Calculated properties

beta-TlInS2 by r2SCAN+rVV10 shifted to the HSE06 gap => n∞ 2.58, high-frequency relative permittivity 6.65, n(589 nm) 2.84, birefringence in the long-wavelength limit 0.134, optical birefringence at 589 nm 0.252, absorption threshold for vertical transitions at α = 1 μm⁻¹ 2.29 eV; vs experiment: refractive index 2.7 (at 700 nm, in the basal plane, 300 K, reflection and transmission), electronic permittivity 6.55 (in the basal plane, 300 K, Wemple-DiDomenico fit to the visible and near-infrared index)
GdMgZn2 (Fm-3m) by DFT (r2SCAN) => avg. Bader charge (Gd) 1.26 e, avg. Bader charge (Mg) 1.50 e, avg. Bader charge (Zn) -1.38 e
Ca3ScMg4 (No. 123) by DFT (r2SCAN) => Fermi-level DOS projected onto Ca 3d orbitals (per eV per Ca atom) 0.79, Fermi-level DOS projected onto Sc 3d orbitals (per eV per Sc atom) 1.36
Ba6AsP2N (P21/c) by r2SCAN+rVV10 => nearest-neighbour bond length d(Ba–N) 2.72 angstrom, nearest-neighbour bond length d(Ba–As) 3.16 angstrom, nearest-neighbour bond length d(Ba–P) 3.18 angstrom